{"compound": "BaB2GeO6", "space_group": "R-3", "system": "+1.5% uniaxial strain along [0001], other dimensions held", "method": "MACE-MPA-0 (machine-learned potential)", "strain energy per atom [meV/atom]": 0.844, "σ_uniaxial (tensile > 0) [GPa]": 1.484}
{"compound": "intermetallic Rh₃Al", "space_group": "I4/mmm", "method": "DFT-PBEsol", "ρ0λ within the basal plane [10⁻¹⁶ Ω m²]": 14.54, "c-axis resistivity–mean free path product [10⁻¹⁶ Ω m²]": 17.26}
{"compound": "Sr2Ca2IBr7", "space_group": "Cm", "method": "rVV10", "hole effective mass (harmonic mean over directions) [m0]": 0.981, "G_Hill [GPa]": 7.65, "VRH-averaged elastic modulus E [GPa]": 19.73, "frequency of the highest optical mode at Γ in the computed cell [1/cm]": 210.6, "energy of mixing ΔE_mix (reference states: SrCaI₄ and SrCaBr₄, both in space group P2/m) [meV/atom]": 3.971, "Poisson's ratio (Hill)": 0.289}
{"compound": "Cu₂SnO₂ (copper tin oxide)", "space_group": "C2/c", "method": "DFT-PBEsol", "electron effective mass [m0]": 0.31}
{"compound": "body-centered cubic Nb", "system": "+0.75% strain applied along the [001] axis", "method": "DFT-PBEsol", "N(E) within ~0.2 eV of EF [states/eV per atom]": 1.514, "avg. Fermi velocity vF [10⁵ m/s]": 5.653, "ħω_p (directional average) [eV]": 9.402, "ab-plane unscreened plasma frequency [eV]": 9.428, "unscreened plasma frequency along c [eV]": 9.350, "orientationally averaged ρλ figure of merit [10⁻¹⁶ Ω m²]": 3.837, "measured": "unstrained Nb (Im-3m): plasma energy 7.21 eV (from infrared Drude fit, optical), plasma energy 7.91 eV (from infrared Drude fit, optical), product of resistivity and mean free path 3.72 10⁻¹⁶ Ω m² (the material constant of Mayadas et al.)"}
{"compound": "intermetallic AuCuZn₄", "space_group": "C2/m", "method": "DFT-r2SCAN", "electron-phonon coupling strength λ": 0.372, "electronic MFP λe (T = 300 K) [nm]": 16.27}
{"compound": "La2IBr5", "space_group": "Cm", "method": "r2SCAN+D3(BJ)", "mean atomic volume [Å³/atom]": 32.9}
{"compound": "La₂SbSe", "space_group": "C2/m", "method": "DFT (LDA)", "N(E) within ~0.4 eV of EF [states/eV per atom]": 0.495}
{"compound": "Sr₂OIBr", "space_group": "Ima2", "method": "DFT-PBEsol", "remark": "doubtful", "hole effective mass (harmonic mean over directions) [m0]": 1.048}
{"compound": "Sr3CaCl4Br4", "space_group": "Cm", "method": "DFT-PBEsol", "mean atomic volume [Å³/atom]": 30.6}
{"compound": "B₂NP", "space_group": "P3m1", "method": "PET-OMAD-S (machine-learned potential)", "mean atomic volume [Å³/atom]": 8.7}
{"compound": "intermetallic ZrPdAg₂", "space_group": "I4/mmm", "method": "DFT (LDA)", "remark": "without LO-TO splitting", "top zone-centre optical mode [1/cm]": 215}
{"compound": "HfTeSe", "space_group": "C2/m", "system": "(100) plane strained biaxially by +1.5%", "method": "optB88-vdW", "theoretical electronic band gap [eV]": 0.18}
{"compound": "MgGa2Se2Te2", "space_group": "C2", "method": "DFT-HSE06", "theoretical electronic band gap [eV]": 2.34}
{"compound": "intermetallic Ti₅In", "space_group": "P-62m", "system": "(0001) plane strained biaxially by -0.5%", "method": "DFT-PBEsol", "mean atomic volume [Å³/atom]": 17.2}
{"compound": "SrLa₂Se₂F₄", "space_group": "I4/mmm", "method": "DFT-PBEsol", "θD^el [K]": 338.6}
{"compound": "Sr2OsO6", "space_group": "P-3", "method": "DFT-HSE06", "theoretical minimum vertical band gap [eV]": 2.152}
{"compound": "RbCdAs (rubidium cadmium arsenide)", "space_group": "P4/nmm", "method": "PET-MAD-S 1.6 (machine-learned potential)", "G_Hill [GPa]": 15.42, "VRH-averaged elastic modulus E [GPa]": 38.42, "C11 [GPa]": 57.18, "C12 [GPa]": 11.65, "C13 [GPa]": 14.34, "C33 [GPa]": 35.58}
{"compound": "SrCu5", "space_group": "F-43m", "method": "DFT-HSE06", "theoretical electronic band gap [eV]": 0.00}
{"compound": "Ca2Pt3Si", "space_group": "R-3m", "method": "HISS", "min. optical phonon freq. at Γ (imag. as negative) [1/cm]": 77.35}
{"compound": "NaAg2TlCl6", "space_group": "R3", "method": "DFT-HSE06", "min. optical phonon freq. at Γ (imag. as negative) [1/cm]": 31.08}
{"compound": "Si₂S₃O", "space_group": "C2", "system": "(010) plane strained biaxially by +2%", "method": "DFT-HSE06", "unit-cell parameter a [Å]": 9.841, "unit-cell parameter b [Å]": 5.657, "cell parameter along the c axis [Å]": 5.369, "density [g cm⁻³]": 2.165, "average nearest-neighbor distance ⟨dNN⟩ [Å]": 1.883, "minimum first-shell distance around S [Å]": 2.120}
{"compound": "Cu₂CdSiSSe₃", "space_group": "Cm", "method": "DFT-PBEsol", "transverse sound velocity vt of the polycrystalline aggregate [km/s]": 2.248, "θD^el [K]": 272.1}
{"compound": "intermetallic Mo₃Rh", "space_group": "P6₃/mmc", "method": "DFT-PBEsol", "theoretical electronic band gap [eV]": 0.00}